First-principles data

r2SCAN+rVV10 predicts that a free-standing 2D crystal of indium sesquitelluride in R$\bar{3}$m, no. 166 (1L) has a work function Φ of 5.61 eV. DFT-PBEsol gives the PdSn$_4$ (110) surface in Ccce, no. 68 (t$_{film}$ = 8.6 Å) a work function Φ of 4.26 eV. DFT-PBE gives the β1-NiZn (110) surface (t$_{film}$ = 9.6 Å) a work function Φ of 4.46 eV. Measurements on Fe2B (I4/mcm) find a work function of 3.3 eV. r2SCAN+rVV10 gives the tetragonal iron hemiboride (101) surface (t$_{film}$ = 8.0 Å) a work function Φ of 4.26 eV. DFT (LDA) gives the W$_5$Mo (010) surface in Cmmm, no. 65 (t$_{film}$ = 9.0 Å) a work function Φ of 5.15 eV. DFT-PBEsol predicts that the AuAg$_2$ (0001) surface in P$\bar{3}$m1, no. 164 (t$_{film}$ = 14.5 Å) has a work function Φ of 4.71 eV. WC predicts that the hexagonal palladium monotelluride (11$\bar{2}$0) surface (t$_{film}$ = 10.5 Å) has a work function Φ of 4.75 eV. DFT-PBE gives a slab cut parallel to the (100) plane of Mn$_2$AlSb (approximately 10 Å thick, indexed in the ordered unit cell, with As on the outermost Sb sites) a work function Φ of 4.20 eV. In the lab, the (001) surface of SnTe (Fm-3m) shows a work function of 5.64 eV (rock salt, (001) face, UPS He I). LDA+SOC gives the β-stannous telluride (001) surface (t$_{film}$ = 9.4 Å) a work function Φ of 4.27 eV. DFT-PBE predicts that the (100) surface of ZrTiSi2 in P21/m (5.1 Å film) has a work function Φ of 3.83 eV. DFT-PBEsol gives the WCr$_2$Si$_6$ (001) surface in C222, no. 21 (t$_{film}$ = 19.2 Å) (remark: doubtful) a work function Φ of 4.31 eV. DFT (r2SCAN) gives a slab cut parallel to the (10$\bar{1}$0) plane of manganese monoantimonide (around 10 angstroms thick, outermost antimony swapped out for bismuth) a work function Φ of 4.40 eV. DFT (LDA) gives the Ta$_2$CN (11$\bar{2}$0) surface in P3m1, no. 156 (t$_{film}$ = 9.7 Å) a work function Φ of 4.10 eV. rVV10 predicts that the VCo$_2$NiSi$_2$ (100) surface in Pmn2$_1$, no. 31 (t$_{film}$ = 5.4 Å) has a work function Φ of 4.91 eV. DFT (LDA) gives the AgCuNiSn (110) surface in F$\bar{4}$3m, no. 216 (t$_{film}$ = 4.4 Å) a work function Φ of 4.54 eV. DFT-PBE predicts that a free-standing 2D crystal of CdI2-type iron dibromide in P$\bar{3}$m1, no. 164 (1L) has a work function Φ of 4.93 eV. DFT-PBEsol gives the ordered Hf$_{0.5}$Ti$_{0.5}$Si$_2$ (110) surface in F222, no. 22 (t$_{film}$ = 8.5 Å) a work function Φ of 4.17 eV. DFT (LDA) predicts that a slab cut parallel to the (001) plane of scandium(III) nitride (around 9 angstroms thick, outermost scandium swapped out for yttrium) has a work function Φ of 2.56 eV. DFT-PBE predicts that the Sb$_{Mo}$ defect in a sheet of TaMoS$_4$ (16.7% Sb-doped) has a work function Φ of 5.82 eV. DFT (r2SCAN) gives a sheet of Ta2Mo2Se5S3 a work function Φ of 5.70 eV. DFT-PBE predicts that the Sc$_2$InN$_3$ (100) surface in P2$_1$/m, no. 11 (t$_{film}$ = 5.5 Å) has a work function Φ of 4.97 eV. DFT-PBEsol gives a slab cut parallel to the (001) plane of nickel monosilicide (around 9 angstroms thick, outermost nickel swapped out for ruthenium) a work function Φ of 4.53 eV. DFT-PBE gives the (10-10) surface of MgSiP2 in R-3m (4.1 Å film) a work function Φ of 4.91 eV. DFT-PBE predicts that a (110) film of TiNbRu2 (about 9 Å thick, with Co for the outermost Ru) has a work function Φ of 4.08 eV.